Simulation summary

Task: estimate the PBEsol result for FePd8Cu2 (C2/m) (+2% biaxial strain in the (001) plane).
Answer: volume per atom 14.1 Å³/atom

Q: What does r2SCAN give for GaAl₂N₂As (P3m1)?
A: The volume per atom is 13.9 Å³/atom.

Task: estimate the HISS result for Co11Si5 (Pm-3m).
Answer: volume per atom 10.4 Å³/atom

Q: What does r2SCAN+D3(BJ) give for C14H8Se2 (Pbca) (at 2 GPa)?
A: The volume per atom is 10.0 Å³/atom.
Experimentally, C14H8Se2 (Pbca) at ambient pressure has a volume of 11.95 Å³/atom (293 K, diffraction).

Q: What does PBEsol give for LiAlO₂ (I4̄2d)?
A: The volume per atom is 10.1 Å³/atom.
Experiment gives LiAlO2 (P41212) a volume of 10.52 Å³/atom (diffraction).

Q: What does r2SCAN+D3(BJ) give for Sn₂NbSe₂Te₄ (P3m1)?
A: The volume per atom is 28.5 Å³/atom.

Q: What does MACE-MPA-0 (machine-learned potential) give for ReRh₅Ni₂ (I4/mmm) (at 8 GPa)?
A: The volume per atom is 13.2 Å³/atom.

Q: What does PBEsol give for Rh5CuGa4 (P4/mmm)?
A: The volume per atom is 13.4 Å³/atom.

Q: What does PBEsol give for Sc₃GaAl₂N₆ (Cm)?
A: The volume per atom is 12.0 Å³/atom.

Task: estimate the PET-OMat-S (machine-learned potential) result for FeCo₉Pd₂ (P3m1).
Answer: volume per atom 11.7 Å³/atom

Task: estimate the r2SCAN result for TbMnSb₂ (P4/nmm) (remark: doubtful: the cell isn't fully relaxed).
Answer: volume per atom 24.7 Å³/atom

Task: estimate the r2SCAN result for CuAu-ordered InGaP2 (P-4m2).
Answer: volume per atom 22.9 Å³/atom

Q: What does r2SCAN+D3(BJ)-ATM give for InSiGe₂C₃N (Pm)?
A: The volume per atom is 12.2 Å³/atom.

Task: estimate the HSEsol result for WRu₂Zn (Fm3̄m).
Answer: volume per atom 13.6 Å³/atom

Task: estimate the vdW-DF2 result for Ti₅Se₆ (R3̄m).
Answer: volume per atom 21.5 Å³/atom

Task: estimate the HSE06 result for Ba₂ZnS₃ (Pnma) (+1.6% biaxial strain in the (001) plane).
Answer: volume per atom 27.4 Å³/atom
Measurements on unstrained Ba2ZnS3 (Pnma) find a volume of 26.74 Å³/atom (diffraction).

Q: What does HSE06 give for MgAg₂Mn₂O₆ (R3̄)?
A: The volume per atom is 11.6 Å³/atom.

Q: What does AM05 give for VIrRhCo (Pmmm)?
A: The volume per atom is 12.4 Å³/atom.

Q: What does MS1 give for ordered YSi₀.₅Ge₀.₅ (Amm2)?
A: The volume per atom is 22.2 Å³/atom.

Q: What does r2SCAN give for orthorhombic Ba₂In₂O₅?
A: The volume per atom is 17.1 Å³/atom.
As measured, it has a volume of 16.97 Å³/atom (diffraction).

Q: What does PBEsol give for CaLiGa3 (I-4m2) (-4.5% uniaxial strain along [100])?
A: The volume per atom is 18.6 Å³/atom.

Q: What does SCAN+rVV10 give for ordered BBr₁.₅I₁.₅ (P6̄) (at 3 GPa)?
A: The volume per atom is 28.7 Å³/atom.

Task: estimate the r2SCAN result for Cr₂VNb₂N₅ (P1) (P1 order) (remark: doubtful).
Answer: volume per atom 9.8 Å³/atom

Task: estimate the HSE06 result for CdHgZn2S4 (I-42m) (-2% uniaxial strain along [001]).
Answer: volume per atom 22.6 Å³/atom

Task: estimate the PBEsol result for Ni₄Cu₃Zn (I4/mmm).
Answer: volume per atom 11.0 Å³/atom

Task: estimate the PBEsol result for MgHf₃Pt₂ (P4/mmm).
Answer: volume per atom 18.4 Å³/atom

Task: estimate the PBEsol result for TlAu2PO4 (I-42m).
Answer: volume per atom 14.6 Å³/atom

Task: estimate the PBEsol result for Nb3Pt4 (I4/mmm).
Answer: volume per atom 16.2 Å³/atom

Task: estimate the LDA result for Se (C222₁) (-3% uniaxial strain along [010]) (remark: doubtful: it relaxed to a cell whose proportions differ from the given one's by over 8%).
Answer: volume per atom 24.8 Å³/atom
When unstrained Se (P21/c) is measured, the volume is 29.81 Å³/atom (299 K, diffraction).

Q: What does r2SCAN give for KLi2Pb2Cl8 (P-1)?
A: The volume per atom is 29.3 Å³/atom.

Q: What does LDA give for SrO (P6₃/mmc) (-2% biaxial strain in the (11-20) plane)?
A: The volume per atom is 15.7 Å³/atom.
As measured, unstrained SrO (Fm-3m) has a volume of 17.19 Å³/atom (298 K, diffraction).

Q: What does HISS give for La₂MnPd₃P₄ (P4̄m2) (remark: not the ground state; doubtful)?
A: The volume per atom is 18.2 Å³/atom.